According to rigid-ion Morse (force field), MgSiO3 (R3c) (+2.4% biaxial strain in the (0001) plane) has a volume of 9.2 Å³/atom. Experiment gives unstrained MgSiO3 (Pbca) a volume of 10.42 Å³/atom (diffraction).

According to r2SCAN, HfSe (P-6m2) has a volume of 19.2 Å³/atom.

At the PBE level, TmCo4C (P6/mmm, No. 191) shows a volume of 11.9 Å³/atom.

According to EAM (force field), Co$_6$WTa (P$\bar{6}$m2) has a volume of 12.2 Å³/atom.

According to LDA, K$_2$S$_2$O$_4$ClF (Pm) (uniaxially strained by -1% along [100]) (remark: doubtful: it relaxed to a cell whose proportions differ from the given one's by over 8%) has a volume of 16.7 Å³/atom.

At the PBEsol level, Zr2TiNiSi4 (Pm) (-2% biaxial strain in the (010) plane) shows a volume of 15.2 Å³/atom.

According to MACE-MPA-0 (machine-learned potential), Sn$_2$Fe$_2$Ho (I4/mmm) has a volume of 19.7 Å³/atom.

According to PBEsol, NiTiSi$_2$ (P4/mmm) (under biaxial strain of +1.5% in the (001) plane) has a volume of 12.7 Å³/atom.